DFT results

| Compound | Symmetry | System | expt. | Method | Remark | Result |
|---|---|---|---|---|---|---|
| Na3Sr3AsSb2 | P-62m | at 3 gigapascals | - | DSH | - | computed band gap 1.99 eV |
| PdSe | P4_2/mmc | - | PdSe (P42/mbc): volume = 19.50 Å³/atom (153 K, diffraction) | vdW-DF2 | - | volume 25.2 Å³/atom |
| CdGeP2 chalcopyrite | - | under biaxial strain of -3% in the (110) plane | - | PBEsol | without LO-TO splitting | highest zone-center phonon frequency 399 cm-1 |
| YInN2 | Pmn21 | - | - | PBEsol | - | lowest optical phonon at the zone centre (negative if imaginary) 84.54 cm⁻¹ |